Formula  Space group  System  observed  Method  Remark  Result
Hf6Zr2N  Fm-3m  (111) surface, 5.1 Å film  -  DFT (PBEsol)  -  work function 4.31 eV
BaBiLa(1 0 0) slab  I4/mmm  4.9 Å film  -  r2SCAN+D4+SOC  -  density of states within about 0.2 eV of the Fermi level 1.957 states/eV per atom
Hg₂MgS₄Zn  P3m1  substitutional Li impurity at the Hg site (site 2 of 2), 1 in 8  -  r2SCAN meta-GGA  -  lattice constant a 3.995 Å; lattice constant c 13.30 Å; mean distance from the doped site to its 4 nearest neighbours 2.396 Å; change in volume per atom -2.307 %
CeP₂Rh₂Y  Pc  -  -  HSE06 hybrid DFT  -  formation energy -1.50 eV/atom
alpha-zirconium nitride chloride  Pmmn  2D sheet, 1 layer  -  r2SCAN+D3(BJ)  -  mean electron effective mass 0.37 m_e
Cl₃FHNa₅  Cm  -  -  r2SCAN meta-GGA  -  volume 18.6 Å³/atom
Ag₃Au₂  C2/m  neutral Ag vacancy (site 2 of 2), 30-atom cell, Ag-rich  -  PET-OMat-S (machine-learned potential)  -  formation energy 0.72 eV
2H-tungsten diselenide  P6₃/mmc  substitutional C impurity at the Se site, 1 in 16  -  HSE06+D3(BJ)  doubtful: it includes the strain energy of another functional's geometry  substitution energy 3.67 eV
AgAl₃Cu  I4mm  -  -  SG4  doubtful  density of states within about 0.4 eV of the Fermi level 0.339 states/eV per atom
trirutile magnesium tantalate  -  substitutional C impurity at the O site (site 1 of 2), 1 in 24  undoped MgTa2O6 (P42/mnm): band gap = 4.28 eV (absorption edge in optical transmission)  DSH  -  computed widest gap near the Fermi level 2.681 eV; computed gap between filled and empty levels 2.681 eV; net spin moment of the cell 2 μB; largest spin moment on one atom 1.099 μB
zirconium germanate  I4₁/a  substitutional vanadium impurity at the Zr site, 1 in 8  -  r2SCAN-L  -  net spin moment of the cell 0.999 μB; largest spin moment on one atom 1.015 μB
NO₃Sc₃(0 1 0) slab  P2₁/m  7.8 Å film  -  DFT-LDA  doubtful: it includes the strain energy of another functional's geometry  surface energy 2.17 J/m2
CrInS₃  -  2D sheet  -  r2SCAN meta-GGA  -  largest spin moment on one atom 2.943 μB
Be2Hf  P6/mmm  (11-20) surface, 7.5 Å film  -  r2SCAN meta-GGA  -  mean distance to the nearest neighbour 2.322 Å; distance between the film's outermost nuclei 5.584 Å; shortest distance between two atoms 2.151 Å
LaNiBi  P63/mmc  -  -  r2SCAN+SOC  -  density of states within about 0.4 eV of the Fermi level 0.502 states/eV per atom
Au₂BaBiIn  I4̄m2  substitutional Cd impurity at the In site, 1 in 5  -  PET-MAD-S 1.6 (machine-learned potential)  -  substitution energy 0.14 eV
O₆PdPtSr(112̄0) slab  P312  7.8 Å film  -  r2SCAN meta-GGA  -  work function 6.46 eV
GaMnSn(0 0 1) slab  I4/mmm  12.2 Å film  -  DFT-LDA  -  work function 4.81 eV
Ba₄O₁₂Sn₃Sr  Im3̄m  neutral O vacancy (next to 1 Sn), 40-atom cell  -  vdW-DF-C09  -  density of states within about 0.4 eV of the Fermi level 0.622 states/eV per atom
Mg₇Zn  P3m1  neutral Mg on the Zn site, 72-atom cell, Mg-rich  -  r2SCAN meta-GGA  -  formation energy 0.00 eV
Au₂NbZn₃  P4/mmm  neutral Zn vacancy (next to 8 Au and 4 Zn), 24-atom cell  -  r2SCAN meta-GGA  -  mean outward shift of the defect site's first shell of neighbours -0.022 Å; largest shift of a host atom 0.036 Å
BiO₃Sc(0 1 0) slab  P2₁/c  11.1 Å film  -  r2SCAN meta-GGA  -  surface energy 1.01 J/m2
Ni₅Si  Pmmn  -  -  DFT (PBEsol)  -  density of states within about 0.4 eV of the Fermi level 1.245 states/eV per atom; spin polarisation near the Fermi level -4.21 %; shear modulus (Hill average) 84.65 GPa; Young's modulus (Hill average) 227.1 GPa; largest spin moment on one atom 0.060 μB; Poisson's ratio (Hill average) 0.342
BePb₃S₄  P4̄3m  -  -  SCAN  -  volume 28.5 Å³/atom